With DFT (LDA), we obtain for the (010) monoclinic Ge₂SeTe surface (Cm) (8.1 Å thick layer) a computed smallest direct gap of 0.982 eV. Calculations on a slab model of the (110) surface of lanthanum dicarbide (approximately 14 Å thick) with DFT (r2SCAN) yield a density of states within about 0.2 eV of the Fermi level of 0.310 states/eV per atom. Calculations on a neutral N monovacancy (VN) (next to 1 In and 5 Sc) in monoclinic Sc₅InN₆ (C2/m) (24-atom simulation cell) with DFT (PBEsol) yield a mean outward shift of the defect site's first shell of neighbours of 0.045 Å and a largest shift of a host atom of 0.238 Å. With DFT (LDA), we obtain for a neutral Ge monovacancy (VGe) in orthorhombic GeSi₃ (Pmn2₁) (32-atom supercell, Si-rich conditions) a formation energy of 3.66 eV. With PET-OMAD-S (machine-learned potential), we obtain for monoclinic Mg₃ZnGe₄Te₁₂ (Pm) a volume of 28.7 Å³ per atom. Calculations on Cd replacing In (CdIn) in tetragonal HgIn₂ (I4/mmm) (5.56% Cd-doped) with DFT (PBEsol) yield a lattice constant a of 3.504 Å, a lattice constant c of 12.01 Å, a mean distance from the doped site to its 12 nearest neighbours of 3.284 Å and a change in volume per atom of -0.277 %. Calculations on a slab model of the (001) surface of aluminum nitride (~8 Å thick, outermost Al replaced by Ga) with rSCAN yield an ionization energy of 4.43 eV. With revPBE, we obtain for Ga5AsSb4 (I-4m2) (remark: doubtful: it includes the strain energy of another functional's geometry) a formation energy of -0.21 eV per atom. With GFN1-xTB (tight binding), we obtain for B replacing Si (BSi) (site 1 of 2) in orthorhombic GeSi₄C₅ (Imm2) (12.5% B-doped) a computed widest gap near the Fermi level of 2.033 eV and a computed gap between filled and empty levels of 0.000 eV. Calculations on rhombohedral Cu₃AgO₂ (R3̄m) with DFT (r2SCAN) yield a hole mass (harmonic mean over directions) of 0.556 m_e, a shear modulus (Hill average) of 9.39 GPa, a Young's modulus (Hill average) of 27.15 GPa, a highest zone-centre vibration of the computed cell of 638.7 cm⁻¹, a Poisson's ratio (Hill average) of 0.447 and a longitudinal speed of sound in a polycrystal of 3.870 km/s. Calculations on the (100) surface of SnGeO4 (Cmmm) (6.5 Å film) with DFT (PBEsol) yield an electron affinity of 7.02 eV. Calculations on rhombohedral PdNi (R3̄m) with DFT (PBE) (remark: doubtful: the k-mesh, or the interpolation on it, may be too coarse) yield a largest spin moment on one atom of 0.803 μB. With DFT (PBEsol), we obtain for monoclinic Sn₂Pb₃Ge₅ (C2) a volume of 30.4 Å³ per atom. With DFT (r2SCAN), we obtain for a neutral N monovacancy (VN) (next to 3 In and 3 Sc) in rhombohedral ScInN₂ (R3̄m) (32-atom simulation cell) a mean outward shift of the defect site's first shell of neighbours of 0.036 Å and a largest shift of a host atom of 0.086 Å. Calculations on neutral antisite Au on the In sublattice (AuIn) in tetragonal RbAu₄In₂ (I4/mcm) (28-atom supercell, elemental reference states) with DFT (PBEsol) yield a formation energy of 0.65 eV. In experiments on TaS2 (P-3m1), the work function is 5.2 eV. Calculations on a 2D form of 1T-tantalum disulfide (P3̄m1) (4-layer) with PBE+D3(BJ) yield a work function of 5.12 eV. With DFT (PBE), we obtain for the (110) LiMgPdSn-type VFeCoSi surface (8.0 Å thick layer) (remark: doubtful) a magnetic moment of 0.02 μB per atom. With DFT (r2SCAN), we obtain for monoclinic Al₄In₂P₂As₃Sb (Cm) a computed band gap of 1.25 eV. With rev-vdW-DF2, we obtain for rhombohedral PdPtTe₂ (R3m) a lattice constant a of 4.002 Å and a lattice constant c of 19.90 Å. Calculations on a 2D form of MnAsS₃ with DFT (PBEsol) (remark: not the ground state) yield a work function of 5.15 eV. With PBE+D3(BJ), we obtain for monoclinic In₃Ga₂P₃As₂ (Cm) a computed widest gap near the Fermi level of 0.340 eV and a computed gap between filled and empty levels of 0.340 eV. With DFT (PBE), we obtain for fluorite cadmium fluoride (Fm3̄m) a highest zone-centre vibration of the computed cell of 378.3 cm⁻¹. With DFT (PBE), we obtain for Ti2N2O (Cc) a shear modulus (Hill average) of 92.61 GPa, a Young's modulus (Hill average) of 242.3 GPa, a Poisson's ratio (Hill average) of 0.308, a longitudinal speed of sound in a polycrystal of 8.750 km/s and a transverse speed of sound in a polycrystal of 4.607 km/s. With DFT (PBEsol), we obtain for the (0001) hcp nickel surface (P6₃/mmc) (16.1 Å thick layer) a mean distance to the nearest neighbour of 2.439 Å, a distance between the film's outermost nuclei of 14.01 Å and a shortest distance between two atoms of 2.432 Å.